rock-salt NaBr (Fm-3m) by HSE06@PBE => theoretical E<sub>g</sub>^dir 5.313 eV [experimental value: band gap = 7.1 eV]
delta-GaSe, (0001) biaxial strain, ε = -2.4% by PBE+D3(BJ) (remark: without LO-TO splitting) => highest phonon wavenumber at q = 0 (without LO–TO splitting) 312 1/cm [experimental value: unstrained GaSe (ε, P-6m2): highest zone-centre phonon = 308 cm⁻¹ (298 K, A1' mode, Raman)]
Ni<sub>4</sub>GeSi<sub>3</sub> (P2<sub>1</sub>), pressurized to 6 GPa by PBEsol => a-axis lattice constant 5.155 Å, length of lattice vector b 5.523 Å, c lattice constant 6.612 Å, volumetric mass density 6.910 g/cc, mean nearest-neighbour distance 2.261 Å, shortest Ge nearest-neighbour distance 2.307 Å
GaAlS<sub>3</sub> (Cm) by MACE-MPA-0 (machine-learned potential) => bulk modulus K 71 GPa
PbNbO<sub>3</sub> (Pm-3m) by PBE => V/N 13.6 Å^3/atom
cubic BaTiO3 (Pm-3m), -2.4% uniaxial strain along [110] by r2SCAN => theoretical electronic band gap 2.10 eV [experimental value: unstrained BaTiO3 (Pm-3m): band gap = 3.41 eV (thermal gap from high-temperature equilibrium conductivity (above 600 C), conductivity minimum vs PO2)]
TaRu<sub>6</sub>N<sub>7</sub> (R-3) by PBEsol => volumetric mass density 10.60 g/cc, mean nearest-neighbour distance 2.023 Å, a-axis lattice constant 7.416 Å, c lattice constant 8.739 Å, average Ru-site bond length (6 nearest neighbors) 2.187 Å
In<sub>2</sub>Al<sub>2</sub>N<sub>3</sub>Sb (P3m1), pressurized to 1 GPa by r2SCAN+D3(BJ) => V/N 16.1 Å^3/atom